{"compound": "SiO2", "space_group": "I-42d, no. 122", "experiment": "SiO2 (P42/mnm): optical gap 8.75 eV (single crystal, 290 K, optical absorption threshold)", "method": "hybrid DFT (HSE06)", "computed smallest direct gap [eV]": 7.72}
{"compound": "BeP2O6", "space_group": "Fdd2, no. 43", "method": "PBE0", "computed smallest direct gap [eV]": 9.09, "ρ [g/cm³]": 2.44}
{"compound": "cubic CsSnBr3", "space_group": "Pm-3m", "method": "r²SCAN+rVV10", "computed smallest direct gap [eV]": 0.45}
{"compound": "Po2S", "space_group": "R3m", "method": "hybrid DFT (HSE06)", "computed smallest direct gap [eV]": 1.28}
{"compound": "TlSmS2", "space_group": "R-3m", "method": "hybrid DFT (HSE06)", "remark": "4f levels left out", "computed smallest direct gap [eV]": 2.94}
{"compound": "rock-salt RbBr", "experiment": "band gap 7.4 eV (rocksalt)", "method": "hybrid DFT (HSE06)", "computed smallest direct gap [eV]": 5.44}
{"compound": "PbHg3Br5", "space_group": "I4/mmm", "method": "hybrid DFT (HSE06)", "computed smallest direct gap [eV]": 3.25}
{"compound": "BeWCl5", "space_group": "C2/m, no. 12", "method": "r²SCAN+U+rVV10", "computed smallest direct gap [eV]": 3.98}
{"compound": "FeGaN2F6", "space_group": "Ima2, no. 46", "method": "r²SCAN+U", "computed smallest direct gap [eV]": 4.09}
{"compound": "cubic CsGeCl3", "method": "hybrid DFT (HSE06)", "computed smallest direct gap [eV]": 1.26}
{"compound": "Pb2MgF6", "space_group": "Imm2, no. 44", "method": "hybrid DFT (HSE06)", "computed smallest direct gap [eV]": 6.31, "ρ [g/cm³]": 7.17}
{"compound": "Sr3Al2Te2O12", "space_group": "P-4m2, no. 115", "method": "DFT (r2SCAN)", "computed smallest direct gap [eV]": 2.04}